First-principles data

Formula, Symmetry, Theory, Remark, Result, experiment
Ag8SnSe6, Pmn21, vdW-DF-cx, it relaxed far from the starting structure, a 7.973 angstrom; unit cell dimension b 7.700 angstrom; c 10.869 angstrom, "a = 7.917, b = 7.822, c = 11.045 Å (on the paper's own axes)"
NaCaB5O6(OH)6·5H2O, P-1, r2SCAN+rVV10, -, orientation-averaged shear modulus G 19.7 GPa; isotropic Young's modulus 51.4 GPa; polycrystalline Poisson's ratio ν 0.305; C11 89.2 GPa; C12 22.4 GPa; C13 24.5 GPa, -